Calculated properties

crystal  space group  system  method  remark  result  experiment
Sc4CN  P2/m  neutral N vacancy, 24-atom cell  vdW-DF-C09  -  average DOS within approximately ±0.4 eV of the Fermi level 0.890 states/eV per atom  -
Ti2AgAl3  P3m1, no. 156  -  HSE12s  -  average DOS within approximately ±0.4 eV of the Fermi level 0.478 states/eV per atom  -
Ca2Rh3Ni  R-3m  neutral H interstitial, 24-atom cell  HSE12  -  average DOS within approximately ±0.4 eV of the Fermi level 0.443 states/eV per atom  -
Ba2Cu2CoO2S2  I4/mmm  -  DFT-PBEsol  -  average DOS within approximately ±0.4 eV of the Fermi level 0.439 states/eV per atom; spin polarization ratio near the Fermi energy -51.25 %; maximum spin magnetic moment on a single atom 1.661 μB  ordered moment 4.45 μB (for Co, powder neutron diffraction)
GeSbTe3  -  arsenic-on-germanium substitution in a sheet, 14.3% As  HLE17  doubtful: the run may have ended in a false, metastable or unconverged electronic or spin state  average DOS within approximately ±0.4 eV of the Fermi level 0.595 states/eV per atom  -
CoAuSn2  P-3m1, no. 164  iron-on-cobalt substitution, 1 in 9  DFT-r2SCAN  -  average DOS within approximately ±0.4 eV of the Fermi level 0.543 states/eV per atom; spin polarization ratio near the Fermi energy 0.45 %; maximum spin magnetic moment on a single atom 2.528 μB  -
RuIrNi2Al4  R-3m  Cu substituting for Ir, 1 in 4  DFT-HSE06  -  average DOS within approximately ±0.4 eV of the Fermi level 0.352 states/eV per atom  -
VCr3  Cmcm, no. 63  neutral vanadium vacancy, 32-atom cell  MS-B86bl  -  average DOS within approximately ±0.4 eV of the Fermi level 0.733 states/eV per atom  -
NiAs-type titanium monosulfide  -  phosphorus-on-sulfur substitution, 1 in 18  DFT (LDA)  -  average DOS within approximately ±0.4 eV of the Fermi level 0.656 states/eV per atom  -
ZrTiMnRu  F-43m, no. 216  -  WC  -  average DOS within approximately ±0.4 eV of the Fermi level 0.810 states/eV per atom; spin polarization ratio near the Fermi energy -18.19 %; maximum spin magnetic moment on a single atom 0.358 μB; magnetocrystalline anisotropy energy E_MCA (positive favors an easy axis) 0.000 meV per atom; magnetocrystalline anisotropy energy per unit volume (positive values favor an easy axis) 0.000 MJ/m³; orbital magnetic moment of the most magnetic element 0.013 μB  -
Zr5Te6  P-3m1, no. 164  lutetium-on-zirconium substitution (site 1 of 4), 1 in 15  HSE12s  -  average DOS within approximately ±0.4 eV of the Fermi level 0.491 states/eV per atom  -
Pb2Sn3HgTe6  P-1, no. 2  -  DFT-HSE06  -  average DOS within approximately ±0.4 eV of the Fermi level 0.256 states/eV per atom  -
WSi2C3  P3m1, no. 156  boron-on-carbon substitution (next to 4 Si), 1 in 12  DFT-HSE06  -  average DOS within approximately ±0.4 eV of the Fermi level 0.189 states/eV per atom  -
HfZrZn4  F-43m, no. 216  gallium-on-zinc substitution, 1 in 16  DFT (LDA)  -  average DOS within approximately ±0.4 eV of the Fermi level 0.931 states/eV per atom  -
W4MoC5  P-6m2, no. 187  oxygen-on-carbon substitution (site 1 of 3), 20% O  DFT (LDA)  -  average DOS within approximately ±0.4 eV of the Fermi level 0.186 states/eV per atom  -
Sc3Fe8Ga  Cm, no. 8  platinum-on-iron substitution (site 1 of 4), 1 in 24  r2SCAN+rVV10  -  average DOS within approximately ±0.4 eV of the Fermi level 0.670 states/eV per atom; spin polarization ratio near the Fermi energy -33.77 %; total magnetization of the cell 46.56 μB; maximum spin magnetic moment on a single atom 2.590 μB  -
Cu11Sb3  Pm, no. 6  palladium-on-copper substitution (site 6 of 6), 1 in 22  rev-vdW-DF2  -  average DOS within approximately ±0.4 eV of the Fermi level 0.269 states/eV per atom  -
Mg3LaRh8  Cm, no. 8  neutral rhodium vacancy (site 2 of 4), 36-atom cell  DFT-r2SCAN  -  average DOS within approximately ±0.4 eV of the Fermi level 0.824 states/eV per atom  -
Y2Cr2C3  C2/m, no. 12  phosphorus-on-carbon substitution (3-fold site), 1 in 12  DFT-HSE06  -  average DOS within approximately ±0.4 eV of the Fermi level 0.385 states/eV per atom  -
AuAg5Zn6  P-1, no. 2  neutral zinc vacancy (12-fold site), 24-atom cell  rev-vdW-DF2  doubtful: the k-mesh, or the interpolation on it, may be too coarse  average DOS within approximately ±0.4 eV of the Fermi level 0.268 states/eV per atom  -
K3WS4  I-43m, no. 217  -  DFT-r2SCAN  -  average DOS within approximately ±0.4 eV of the Fermi level 0.549 states/eV per atom  -
MoSi2 (molybdenum disilicide)  Pnma, no. 62  rhenium-on-molybdenum substitution, 12.5% Re  rVV10  -  average DOS within approximately ±0.4 eV of the Fermi level 0.128 states/eV per atom  -
SrPd4Si  Pmma, no. 51  neutral palladium vacancy (site 1 of 3), 24-atom cell  DFT-PBEsol  -  average DOS within approximately ±0.4 eV of the Fermi level 0.344 states/eV per atom  -
AgCu5  Cmmm, no. 65  gold-on-copper substitution (site 2 of 3), 1 in 30  DFT-HSE06  -  average DOS within approximately ±0.4 eV of the Fermi level 0.235 states/eV per atom  -
In7AsSb6  R3m, no. 160  neutral antimony vacancy (site 5 of 6), 42-atom cell  v2-sregTM  -  average DOS within approximately ±0.4 eV of the Fermi level 0.136 states/eV per atom  -
PtSeTe  P-3m1, no. 164  neutral platinum vacancy (next to 3 Se and 3 Te), 36-atom cell  DFT (LDA)  -  average DOS within approximately ±0.4 eV of the Fermi level 0.382 states/eV per atom  -
Nb7AlB6  P-1, no. 2  far pair  DFT-HSE06  -  average DOS within approximately ±0.4 eV of the Fermi level 0.209 states/eV per atom  -
Sr2RuRhO6  R-3, no. 148  neutral oxygen vacancy, 30-atom cell  DFT-PBEsol  doubtful: the moment doesn't fit the electron count, so bands are partly filled on this k-mesh  average DOS within approximately ±0.4 eV of the Fermi level 0.486 states/eV per atom; spin polarization ratio near the Fermi energy 0.28 %; total magnetization of the cell 8.128 μB; maximum spin magnetic moment on a single atom 1.340 μB  -
HfFeGe  P4/nmm, no. 129  -  LAK  doubtful: the average over energy may be far from the value at the Fermi level itself, and can even change the other way  average DOS within approximately ±0.4 eV of the Fermi level 0.572 states/eV per atom  -
Mg4Pt5Al  P4/mmm, no. 123  -  DFT-PBEsol  -  average DOS within approximately ±0.4 eV of the Fermi level 0.245 states/eV per atom  -
Nb4VC2N3  P3m1  neutral C vacancy (next to 3 Nb and 3 V), 40-atom cell  GAM  -  average DOS within approximately ±0.4 eV of the Fermi level 0.488 states/eV per atom  -
In5N4P  Cm  -  MS-B86bl  -  average DOS within approximately ±0.4 eV of the Fermi level 0.075 states/eV per atom  -